DFT (PBEsol) run on zinc telluride (space group No. 194), at 1 GPa finished: lattice parameter a = 3.978 Å, unit cell dimension c = 6.578 Å, density = 7.108 g/cm3, nearest-neighbor distance averaged over all atoms = 2.825 Å, Zn-site bond length averaged over the 8 nearest neighbours = 2.941 Å [expt.: ZnTe (zincblende, F-43m) at ambient pressure: density 5.72 g/cm³ (300 K)]
PET-OMAD-S (machine-learned potential) run on rock-salt indium nitride (space group No. 225) finished: isotropic aggregate VP = 5.988 km s⁻¹, vt (polycrystal) = 3.424 km s⁻¹, ΘD (elastic) = 487.1 K [expt.: InN (P63mc): Debye temperature 660 K (298 K)]
rev-vdW-DF2 run on CoAl (space group Cm) finished: average DOS within approximately ±0.2 eV of the Fermi level = 0.846 states/eV per atom, spin polarisation in the vicinity of the Fermi level = -15.97 %, highest spin magnetic moment among all atomic sites = 0.306 μB
DFT (PBEsol) run on AlBN2 (space group No. 8) (remark: doubtful) finished: directional harmonic mean hole mass ⟨1/mh*⟩⁻¹ = 0.939 m₀
Stillinger-Weber (force field) run on Zn5S2Se2Te (space group No. 119) finished: V/N = 23 Å³ per atom
PET-OMAD-S (machine-learned potential) run on TiSn2GeS4Se4 (space group No. 5) finished: V/N = 27 Å³ per atom
DFT (PBEsol) run on Ni6PtFe (space group No. 123), +2% uniaxial strain along [100] finished: unit cell dimension c = 7.013 Å, density = 11.18 g/cm3, nearest-neighbor distance averaged over all atoms = 2.456 Å, shortest Pt–neighbor distance in the first coordination shell = 2.527 Å, d_max from Pt to its first coordination shell = 2.570 Å, avg. transverse strain εT = -0.709 %
HSE06@PBE run on SrPbO3 (space group I4/mcm) finished: calculated bandgap = 0.7 eV [expt.: SrPbO3 (Pnma): band gap 1.76 eV (optical)]
PBE+D3(BJ) run on RhRuBr6 (space group No. 162) finished: formation energy per atom = -0.5 eV/atom
DFT (PBE) run on Pb3La (space group No. 221), on the lattice of LaSn3 (remark: without LO-TO splitting) finished: highest phonon wavenumber at q = 0 (without LO–TO splitting) = 133 cm-1
DFT-LDA run on WNb7CN5 (space group No. 38) finished: average DOS within approximately ±0.4 eV of the Fermi level = 0.420 states/eV per atom
DFT (PBEsol) run on atokite (SnPd3) (remark: doubtful: differences from other cells or methods may come from unequal k-meshes, smearings or other settings) finished: G_VRH = 65.96 GPa, polycrystalline Young's modulus (Hill) = 175.7 GPa, elastic stiffness coefficient c11 = 238.9 GPa, elastic stiffness coefficient c12 = 141.4 GPa, elastic stiffness coefficient c44 = 80.81 GPa, νH = 0.332
LDA+U run on ZnMg3O4 (space group No. 221), +2.4% uniaxial strain along [111] finished: E_strained − E_unstrained = 4.968 meV per atom, σ (uniaxial, tension positive) = 7.835 GPa
HSEsol run on TaSe4 (space group No. 124) finished: calculated bandgap = 0.0 eV
GLLB-SC run on CdZn3Te4 (space group Cm) finished: directional harmonic mean hole mass ⟨1/mh*⟩⁻¹ = 0.215 m₀
rev-vdW-DF2 run on PbSnCTe (space group R3m) finished: V/N = 25 Å³ per atom
HSE06 hybrid DFT run on Sc2YLuO6 (space group No. 155) finished: calculated Eg^dir = 5.192 eV
HSE06@PBE run on GaInP2 (space group No. 156), -2.25% biaxial strain in the (10-10) plane finished: calculated Eg^dir = 1.306 eV [expt.: unstrained Ga0.5In0.5P (alloy, F-43m): band gap 1.9 eV (298 K, direct, random alloy (disordered Ga/In))]
MACE-MPA-0 (machine-learned potential) run on barium iron niobate (space group No. 123) (remark: without LO-TO splitting) finished: highest phonon wavenumber at q = 0 (without LO–TO splitting) = 637 cm-1
DFT (PBE) run on WNbO5 (space group No. 107) (remark: doubtful: it includes the strain energy of another functional's geometry) finished: formation energy per atom = -2.3 eV/atom
HSE06 hybrid DFT run on Ga7P4Sb3 (space group No. 8), Cm order with 57% unlike pairs finished: calculated Eg^dir = 1.118 eV
DFT (PBEsol) run on calcite-type VBO3 (space group R-3c) finished: lattice parameter a = 4.598 Å, unit cell dimension c = 14.39 Å, density = 4.150 g/cm3, nearest-neighbor distance averaged over all atoms = 1.509 Å, shortest O–neighbor distance in the first coordination shell = 1.384 Å, d_max from O to its first coordination shell = 1.384 Å [expt.: a = 4.573, c = 14.32 Å (diffraction)]
DFT-LDA run on VGe2Sb (space group No. 156), at 2 GPa finished: average DOS within approximately ±0.4 eV of the Fermi level = 0.698 states/eV per atom
BLYP run on HgCs2S2O6 (space group No. 166) finished: ΘD (elastic) = 190.4 K
SevenNet-0 (machine-learned potential) run on BaTi2SnO6 (space group Fm-3m) finished: V/N = 13 Å³ per atom
optB88-vdW run on Pb2TeS (space group No. 46), on the lattice of Hg2TeS finished: average DOS within approximately ±0.2 eV of the Fermi level = 0.268 states/eV per atom
DFT (PBEsol) run on PbCaTi2O6 (space group R3m), -1% biaxial strain in the (0001) plane finished: V/N = 12 Å³ per atom
DFT-LDA run on AlGaInP3 (space group No. 156) finished: V/N = 21 Å³ per atom
DFT (PBE) run on CdCaCl4, two-dimensional (2D) nanosheet finished: ionization potential (IP) = 8.0 eV
LAK run on TiMoSi (space group F-43m) finished: average DOS within approximately ±0.2 eV of the Fermi level = 0.824 states/eV per atom, avg. Fermi velocity vF = 2.060 10⁵ m/s
PET-OMAD-S (machine-learned potential) run on WMoS4 (space group P-6m2) (remark: doubtful: it includes the strain energy of another functional's geometry) finished: formation energy per atom = -0.9 eV/atom
DFT (PBEsol) run on HZO (space group No. 11), +1.6% biaxial strain in the (001) plane (remark: doubtful) finished: directional harmonic mean hole mass ⟨1/mh*⟩⁻¹ = 1.206 m₀